DFT results

rock salt AgBr
functional: PBE
longitudinal wave velocity of the polycrystalline aggregate: 2.897 km/s
polycrystalline shear wave velocity: 1.195 km/s
elastic Debye temperature θD: 138.4 K
lab value: longitudinal speed of sound 3.06 km/s (low temperature, LA phonon velocity near zone centre), Debye temperature 145 K (single crystal)

TeZn (F-43m, #216), +3% uniaxial strain along [111]
functional: PBEsol
longitudinal wave velocity of the polycrystalline aggregate: 3.746 km/s
polycrystalline shear wave velocity: 2.058 km/s
elastic Debye temperature θD: 223.8 K
lab value: unstrained TeZn (F-43m): longitudinal speed of sound 3.8 km/s (298 K); unstrained TeZn (sphalerite, F-43m): Debye temperature 226 K (0 K)

TiNbMoRu (F-43m)
functional: SevenNet-0 (machine-learned potential)
longitudinal wave velocity of the polycrystalline aggregate: 5.354 km/s
polycrystalline shear wave velocity: 1.821 km/s
elastic Debye temperature θD: 245.3 K

cubic Laves phase LaRh2
functional: r2SCAN
longitudinal wave velocity of the polycrystalline aggregate: 4.540 km/s
polycrystalline shear wave velocity: 2.178 km/s
elastic Debye temperature θD: 274.9 K

C3GeSi4 (P-43m, #215)
functional: PBEsol
longitudinal wave velocity of the polycrystalline aggregate: 9.132 km/s
polycrystalline shear wave velocity: 5.408 km/s
elastic Debye temperature θD: 766.4 K

Heusler Cu2InZr
functional: PET-OMAD-S (machine-learned potential)
longitudinal wave velocity of the polycrystalline aggregate: 4.580 km/s
polycrystalline shear wave velocity: 2.320 km/s
elastic Debye temperature θD: 307.5 K

ordered Ga0.25Al0.75N (I-42m, #121), -4.5% biaxial strain in the (100) plane
functional: PBEsol
longitudinal wave velocity of the polycrystalline aggregate: 9.438 km/s
polycrystalline shear wave velocity: 4.971 km/s
elastic Debye temperature θD: 763.2 K

V2W (Fd-3m, #227)
functional: MACE-MPA-0 (machine-learned potential)
longitudinal wave velocity of the polycrystalline aggregate: 5.666 km/s
polycrystalline shear wave velocity: 3.023 km/s
elastic Debye temperature θD: 413.7 K

BaS3 (P-421m), -2% biaxial strain in the (110) plane
functional: PBEsol
longitudinal wave velocity of the polycrystalline aggregate: 4.526 km/s
polycrystalline shear wave velocity: 2.616 km/s
elastic Debye temperature θD: 303.8 K

Li2O (Fm-3m)
functional: PET-OMAD-S (machine-learned potential)
longitudinal wave velocity of the polycrystalline aggregate: 9.098 km/s
polycrystalline shear wave velocity: 5.794 km/s
elastic Debye temperature θD: 948.1 K

vacancy-ordered double perovskite Cl6PtRb2
functional: PET-MAD-S 1.6 (machine-learned potential)
longitudinal wave velocity of the polycrystalline aggregate: 2.490 km/s
polycrystalline shear wave velocity: 1.423 km/s
elastic Debye temperature θD: 155.4 K

antifluorite Na2O, at 5 GPa
functional: PET-OMAD-S (machine-learned potential)
longitudinal wave velocity of the polycrystalline aggregate: 6.600 km/s
polycrystalline shear wave velocity: 3.659 km/s
elastic Debye temperature θD: 516.1 K

galena (PbS) (Fm-3m)
functional: PET-OMAD-S (machine-learned potential)
longitudinal wave velocity of the polycrystalline aggregate: 3.354 km/s
polycrystalline shear wave velocity: 1.808 km/s
elastic Debye temperature θD: 203.5 K
lab value: longitudinal speed of sound 4080 m/s (cubic, 298 K), transverse speed of sound 1900 m/s (300 K, ultrasonic pulse-echo), Debye temperature 227 K (cubic, single crystal)

BInN2 (P-4m2, #115), -0.5% biaxial strain in the (110) plane
functional: PBEsol
longitudinal wave velocity of the polycrystalline aggregate: 7.625 km/s
polycrystalline shear wave velocity: 4.200 km/s
elastic Debye temperature θD: 650.6 K

CaCd (Pm-3m), on the lattice of SrCd
functional: MACE-MPA-0 (machine-learned potential)
longitudinal wave velocity of the polycrystalline aggregate: 2.824 km/s
polycrystalline shear wave velocity: 1.837 km/s
elastic Debye temperature θD: 185.2 K

Al2LiRh (Fm-3m, #225)
functional: PET-OMAD-S (machine-learned potential)
longitudinal wave velocity of the polycrystalline aggregate: 6.113 km/s
polycrystalline shear wave velocity: 3.306 km/s
elastic Debye temperature θD: 463.1 K

zinc blende CdSe, -1.6% biaxial strain in the (001) plane
functional: PBEsol
longitudinal wave velocity of the polycrystalline aggregate: 3.616 km/s
polycrystalline shear wave velocity: 1.622 km/s
elastic Debye temperature θD: 179.5 K
lab value: unstrained CdSe (P63mc): longitudinal speed of sound 3.68 km/s (polycrystal, 295 K, ultrasonic pulse-echo), transverse speed of sound 1.54 km/s (300 K), Debye temperature 181 K

MgZnO2 (P-6m2), -2% uniaxial strain along [1-100]
functional: PBEsol
longitudinal wave velocity of the polycrystalline aggregate: 6.857 km/s
polycrystalline shear wave velocity: 3.355 km/s
elastic Debye temperature θD: 502.6 K

rock salt ClK
functional: PBEsol
longitudinal wave velocity of the polycrystalline aggregate: 3.968 km/s
polycrystalline shear wave velocity: 2.219 km/s
elastic Debye temperature θD: 235.5 K
lab value: longitudinal speed of sound 3.92 km/s (300 K, isotropic average from single-crystal constants), transverse speed of sound 2.18 km/s (sylvite), Debye temperature 230 K (approximate)

CLi2N2 (I4/mmm, #139), +2% uniaxial strain along [001]
functional: PBEsol
longitudinal wave velocity of the polycrystalline aggregate: 6.949 km/s
polycrystalline shear wave velocity: 3.417 km/s
elastic Debye temperature θD: 503.9 K

CLi (Immm, #71), +1.6% biaxial strain in the (001) plane
functional: PBEsol
longitudinal wave velocity of the polycrystalline aggregate: 7.610 km/s
polycrystalline shear wave velocity: 4.620 km/s
elastic Debye temperature θD: 669.8 K

In4NSb3 (P-43m, #215)
functional: PBEsol
longitudinal wave velocity of the polycrystalline aggregate: 3.276 km/s
polycrystalline shear wave velocity: 1.185 km/s
elastic Debye temperature θD: 130.8 K

AlB3N4 (P-43m), +1.12% shear strain between [110] and [001]
functional: PBEsol
longitudinal wave velocity of the polycrystalline aggregate: 13.64 km/s
polycrystalline shear wave velocity: 8.417 km/s
elastic Debye temperature θD: 1448 K

AgIr3 (Pm-3m, #221)
functional: PBEsol
longitudinal wave velocity of the polycrystalline aggregate: 4.850 km/s
polycrystalline shear wave velocity: 2.459 km/s
elastic Debye temperature θD: 335.6 K

rock-salt ScP (Fm-3m)
functional: CHGNet 0.3.0 (machine-learned potential)
longitudinal wave velocity of the polycrystalline aggregate: 5.622 km/s
polycrystalline shear wave velocity: 2.692 km/s
elastic Debye temperature θD: 337.8 K

half-Heusler AuScSn
functional: PET-OMAD-S (machine-learned potential)
longitudinal wave velocity of the polycrystalline aggregate: 4.101 km/s
polycrystalline shear wave velocity: 2.195 km/s
elastic Debye temperature θD: 260.5 K

C5Si3 (P-43m, #215)
functional: PET-OMAD-S (machine-learned potential)
longitudinal wave velocity of the polycrystalline aggregate: 12.82 km/s
polycrystalline shear wave velocity: 8.373 km/s
elastic Debye temperature θD: 1307 K

BN (F-43m, #216), +3.6% uniaxial strain along [001]
functional: PBEsol
longitudinal wave velocity of the polycrystalline aggregate: 15.71 km/s
polycrystalline shear wave velocity: 10.39 km/s
elastic Debye temperature θD: 1862 K
lab value: unstrained BN (zinc blende, F-43m): longitudinal speed of sound 16000 m/s (orientational average, inelastic X-ray scattering), transverse speed of sound 11200 m/s (orientational average, inelastic X-ray scattering); unstrained BN (zincblende, F-43m): Debye temperature 1700 K

zinc blende InP (F-43m, #216)
functional: PBEsol
longitudinal wave velocity of the polycrystalline aggregate: 4.777 km/s
polycrystalline shear wave velocity: 2.591 km/s
elastic Debye temperature θD: 292.8 K
lab value: longitudinal speed of sound 5.16 km/s, transverse speed of sound 3.1 km/s, Debye temperature 420 K

rock salt CaS (Fm-3m, #225)
functional: PBE
longitudinal wave velocity of the polycrystalline aggregate: 6.530 km/s
polycrystalline shear wave velocity: 3.914 km/s
elastic Debye temperature θD: 451.6 K

fcc Al
functional: PBEsol
remark: doubtful
longitudinal wave velocity of the polycrystalline aggregate: 6.658 km/s
polycrystalline shear wave velocity: 3.325 km/s
elastic Debye temperature θD: 438.4 K
lab value: longitudinal speed of sound 6420 m/s (298 K, rolled), transverse speed of sound 3.08 km/s (polycrystal, 293 K), Debye temperature 385 K (calorimetric)

ordered CaSe0.5S0.5 (P4/mmm, #123)
functional: PBEsol
longitudinal wave velocity of the polycrystalline aggregate: 5.675 km/s
polycrystalline shear wave velocity: 3.380 km/s
elastic Debye temperature θD: 386.7 K